Computed values

Calculations on orthorhombic ordered Si₀.₅Ge₀.₅ (space group #51) with SCAN+rVV10 yield a theoretical smallest direct gap of 0.682 eV.
With DFT-LDA, we obtain for a neutral As vacancy (site 1 of 5) in B6As5Sb (space group Pm) (48-atom cell, from the pure elements) (remark: doubtful: it includes the strain energy of another functional's geometry) a formation enthalpy of 5.9 eV.
When NaTiS2 (R-3m) is measured, the volume is 17.87 Å³/atom (diffraction). With r2SCAN meta-GGA, we obtain for O3-NaTiS₂ (space group #166) a volume per atom of 18 A^3/atom.
Calculations on the Ag_Hg defect in tetragonal Na₂HgSnSe₄ (space group #82) (1 of 4 replaced) with PBEsol+D3 yield a total spin moment per cell of 1 μ_B and a maximum atom-resolved spin moment of 0.195 μ_B.
Calculations on the Ca_Sc defect in trigonal Sc₂C (space group #164) (1 of 18 replaced) with vdW-DF2 yield a density of states within about 0.4 eV of the Fermi energy of 0.853 states/eV per atom.
With HSE06 hybrid DFT, we obtain for the monoclinic Li₂MnTeO₆(100) surface (space group #5) (film thickness 4.7 Å) a mean distance to the closest neighbouring atom of 1.829 Å, a slab thickness between the outermost nuclei of 3.818 Å and a shortest nearest-neighbor distance of 1.660 Å.
With optB88-vdW, we obtain for the neutral V_Pd defect (site 1 of 4) in tetragonal MoPd₉Ag₂ (space group #123) (24-atom supercell) a density of states within about 0.4 eV of the Fermi energy of 0.982 states/eV per atom.
With WC, we obtain for the orthorhombic SrAu₂SiSe₄(010) surface (space group #23) (film thickness 19.3 Å) an ionization potential (IP) of 5.4 eV.
With HSE06 hybrid DFT, we obtain for the In_Y defect in rhombohedral LaYSeS (space group #160) (1 of 7 replaced) a density of states within about 0.4 eV of the Fermi energy of 0.340 states/eV per atom.
Calculations on the neutral V_Br defect in trigonal Ca₂H₃Br (space group #164) (54-site supercell, all Δμ = 0 relative to the elemental phases) with MACE-MPA-0 (machine-learned potential) yield a formation enthalpy of 3.7 eV.
Calculations on orthorhombic La₂Ni₂Zn (space group #71) with r2SCAN meta-GGA yield a density of states within about 0.2 eV of the Fermi energy of 0.765 states/eV per atom.
Calculations on the neutral In_Sr defect (12-fold site) in trigonal Sr₉In₃O₂ (space group #164) (28-site supercell, all Δμ = 0 relative to the elemental phases) with PET-OMat-S (machine-learned potential) yield a formation enthalpy of 0.7 eV.